DFT results

With PBEsol, we obtain for hexagonal MnAl6Si2 (P-62m) an elastic constant C33 of 129.2 GPa, an elastic constant C44 of 64.81 GPa, a Poisson's ratio (Hill average) of 0.260, a longitudinal speed of sound in a polycrystal of 7.401 km/s, a transverse speed of sound in a polycrystal of 4.214 km/s and an elastic Debye temperature of 563.8 K.

With LDA, we obtain for the (100) surface plane of tetragonal InAl2As2Sb (I-4m2) (6.3 Å film) an electron affinity of 4.89 eV.

Calculations on ZnN6 (C2) with PBEsol yield a shear modulus (Hill average) of 7.42 GPa, a Young's modulus (Hill average) of 19.40 GPa and a Poisson's ratio (Hill average) of 0.307.

With r2SCAN+D3(BJ)-ATM, we obtain for a substitutional barium impurity at the potassium site in orthorhombic K2CuSb (Cmcm) (1 in 16) a theoretical widest gap near the Fermi level of 0.959 eV and a theoretical gap between filled and empty levels of 0.000 eV.

With LDA, we obtain for the (10-10) surface plane of hexagonal Cd3S2Te (P6_3mc) (7.4 Å film) a theoretical band gap of 0.86 eV.

With r2SCAN, we obtain for orthorhombic Cr3Rh5 (Amm2) (remark: doubtful) an energy of formation of -0.06 eV/atom.

With PBEsol, we obtain for the (10-10) surface of V2WB6 (P6/mmm) (18.1 Å film) a surface energy of 2.89 J/m2.

Calculations on the (11-20) surface plane of rhombohedral BaCu2In (R-3m) (9.0 Å film) with rev-vdW-DF2 (remark: doubtful: it includes the strain energy of another functional's geometry) yield a surface energy of 0.83 J/m2.

With PBEsol, we obtain for a neutral indium vacancy defect (site 5 of 7) in monoclinic In7P3AsSb3 (Cm) (42-atom cell, from the pure elements) a defect formation energy of 1.38 eV.

With r2SCAN, we obtain for a neutral lithium interstitial defect in monoclinic Ca2SnGeSe4 (P2/m) (32-atom cell) a largest shift of a host atom of 0.564 Å.

Calculations on the (001) surface plane of orthorhombic VB (Pnma) (8.5 Å film) with PBEsol yield a surface energy of 4.45 J/m2.

With SOGGA, we obtain for trigonal RbLiSnF6 (P312) a mean electron mass of 0.75 m_e.

With r2SCAN-L, we obtain for a neutral fluorine self-interstitial in tetragonal Rb2KPdF6 (I4/m) (30-atom cell, from the pure elements) (remark: doubtful: it includes the strain energy of another functional's geometry) a defect formation energy of -1.14 eV.

With PBEsol, we obtain for cubic PrAu2In (Fm-3m) a lattice constant a of 7.001 Å, a density of 12.57 g/cm³, a mean distance to the nearest neighbour of 3.032 Å and a shortest distance between two atoms of 3.032 Å. Measurements on it find a = 7.055 Å.

With rev-vdW-DF2, we obtain for the (100) surface plane of orthorhombic CaAg2SiSe4 (I222) (3.5 Å film) (remark: doubtful: it includes the strain energy of another functional's geometry) a surface energy of 0.32 J/m2.

With r2SCAN, we obtain for the (110) surface of Cd3HgSe4 (Pmc21) (11.3 Å film) a surface energy of 0.27 J/m2.

Calculations on the (11-20) surface of RbK5P2 (P3m1) (14.1 Å film) with r2SCAN yield a surface energy of 0.27 J/m2.

Calculations on the (010) surface plane of orthorhombic TaNbMoP3 (Amm2) (9.8 Å film) with r2SCAN+SOC (remark: doubtful: it includes the strain energy of another functional's geometry) yield a surface energy of 2.53 J/m2.

With r2SCAN, we obtain for the (100) surface plane of tetragonal ScGeTe (P4/nmm) (9.6 Å film) a theoretical band gap of 0.00 eV.

Calculations on orthorhombic GaAl2As3 (Cmc2_1) with LAK yield a mean electron mass of 0.31 m_e.

Calculations on a neutral phosphorus self-interstitial in monoclinic Ga4Al2P3As3 (Pm) (24-atom cell) with SOGGA11 yield a theoretical widest gap near the Fermi level of 0.220 eV and a theoretical gap between filled and empty levels of 0.000 eV.

With r2SCAN+rVV10, we obtain for As substituting for S (site 2 of 3) in NbW2S3Te3 (Cm) (1 in 9) a density of states within about 0.4 eV of the Fermi level of 0.320 states/eV per atom.

With r2SCAN, we obtain for a (001) surface slab of Co3PtNi2 (about 10 Å thick, with Fe for the outermost Co) (remark: doubtful) a spin polarisation near the Fermi level of -69.08 %.

With BEEF-vdW, we obtain for a substitutional zinc impurity at the silicon site in hexagonal CaNi3Si2 (P6/mmm) (1 in 12) (remark: doubtful: it includes the strain energy of another functional's geometry) a substitution energy of 0.69 eV.

Calculations on orthorhombic Zr2CoNiGe2 (Pmc2_1) with HSE06 yield a theoretical band gap of 0.00 eV.

With HSE06, we obtain for rhombohedral Ge4P5N3 (R3) a theoretical band gap of 0.00 eV.

Calculations on a (001) film of Nb2Ru (about 10 Å thick) with HSE06 yield a work function of 4.13 eV.

With r2SCAN+rVV10+SOC, we obtain for a substitutional lead impurity at the copper site in stannite Cu2HgSnSe4 (I-42m) (1 in 8) a substitution energy of 1.15 eV.

Calculations on Co5Al (P-62m) with SevenNet-0 (machine-learned potential) (remark: without LO-TO splitting) yield a top optical phonon of 329 cm-1.

Calculations on orthorhombic B4N3P (Amm2) with TPSS yield a theoretical widest gap near the Fermi level of 0.462 eV and a theoretical gap between filled and empty levels of 0.462 eV.

With r2SCAN, we obtain for RuCoNi3Ag3 (P1) a net moment of 0.72 μB/atom.

With PBEsol, we obtain for the (010) surface plane of monoclinic Cu2Ni3Sn2 (Cm) (9.7 Å film) a work function of 4.58 eV.